Calculated properties

compound  symmetry  functional  volume per atom [Å³ per atom]  observed
BiAsO3  No. 62  r²SCAN+rVV10  15.4  -
PbCdTeO6  No. 149  r²SCAN+rVV10  13.3  -
Cs2LaTh5O11N  Pm  DFT-HSE06  17.4  -
MnTi4SnO12  No. 65  r²SCAN+U  10.5  -
HfNiB2  No. 63  DFT-r2SCAN  10.0  -
Sc2Fe2Br  No. 194  DFT-r2SCAN  18.9  -
CuAlF4  No. 14  DFT-r2SCAN  12.7  -
Ca3Pb2SnTe6  No. 12  r²SCAN+rVV10  33.1  -
Sm6Ni16AlSi6  Fm-3m  DFT-r2SCAN  14.4  -
NbIn4  No. 229  DFT-r2SCAN  27.8  -
NaReN2  No. 187  r²SCANh  10.4  -
Zr3InC2Sb  No. 160  DFT-PBEsol  17.3  -
MgAl2GeP4  No. 7  DFT-r2SCAN  21.3  -
GeS (germanium(II) sulfide)  No. 62  r²SCAN+rVV10  21.3  -
Sr15HgW8O40  No. 1  DFT-r2SCAN  13.9  -
LiCu3  P63/mmc  DFT-PBEsol  11.4  -
ScVO3  No. 148  DFT-r2SCAN  10.9  -
Ba8O(O2)7  No. 12  DFT-r2SCAN  17.2  -
Nb15WC16  No. 229  DFT-r2SCAN  11.2  -
K4MgAu7  No. 164  DFT-r2SCAN  23.1  -
Na3PbNb4O12  Im-3  DFT-r2SCAN  12.2  -
Li2MgSiTe2Se2  No. 5  r²SCAN+rVV10  26.3  -
LiSiB  F-43m  DFT-r2SCAN  10.4  -
Bi3Mo4O16  No. 9  DFT-r2SCAN  13.6  -
BaCuB2O5  No. 5  DFT-r2SCAN  13.2  volume 13.04 Å³/atom (diffraction)
Pa3AsN4  No. 123  DFT-r2SCAN  16.1  -
ScPt  No. 194  DFT-r2SCAN  20.0  ScPt (Pm-3m): volume 17.45 Å³/atom (diffraction)
Sr2In2Ta3O10  No. 139  r²SCAN+rVV10  15.6  -
SrHf2Ta4N10  No. 38  DFT-r2SCAN  13.1  -
Ni2PdPt2  R-3m  DFT-r2SCAN  13.8  -
Ca7Cu16NiO32  C2  r²SCAN+U  10.8  -
Th3PaC4  C2/m  r²SCAN+rVV10  18.4  -